Crystal & Symmetry & Functional & Remark & Total magnetic moment per atom [μB/atom] & expt. \\
\hline
MnTiO₄ & P2₁2₁2 & r2SCAN+U & - & 0.00 & - \\
TeO₂ & P2₁2₁2₁ & r2SCAN+rVV10 & - & 0.00 & - \\
TiO₂-II & Pbcn & r2SCAN meta-GGA & - & 0.00 & - \\
Y₁₁GeW₁₂O₄₈ & P1 & r2SCAN+U & the magnetic order is undecided & 0.01 & - \\
TlCd₂InO₂(OH)₄F₂ & P1 & HSE06+D3 & - & 0.00 & - \\
Na2Ti2SbO3(PO4)3 & P-1 & r2SCAN meta-GGA & - & 0.00 & - \\
Cs4Nb20S41 & R3m & r2SCAN+rVV10 & the magnetic order is undecided & 0.00 & - \\
Zr₂VAl₃ & P4/mmm & r2SCAN meta-GGA & - & 0.00 & - \\
Ca3V2H4Si2O8 & I41/acd & r2SCAN meta-GGA & the magnetic order is undecided & 0.00 & - \\
Hf₈N & Pnnm & r2SCAN meta-GGA & - & 0.00 & - \\
FrBO₂ & Pnma & r2SCAN+rVV10 & - & 0.00 & - \\
Sr₁₇O₁₆(O₂) & P-6m2 & r2SCAN meta-GGA & - & 0.00 & - \\
TaGaAl₂ & I4/mmm & r2SCAN meta-GGA & - & 0.00 & - \\
KBa₇MgAl₁₂SbO₂₄ & R3m & r2SCANh & - & 0.00 & - \\
CoNiSi2 & P21/m & r2SCAN meta-GGA & - & 0.00 & - \\
BaRuO₃ & P-6m2 & r2SCAN meta-GGA & the magnetic order is undecided & 0.00 & BaRuO3 (3C cubic perovskite, Pm-3m): saturation moment per atom = 0.16 μB \\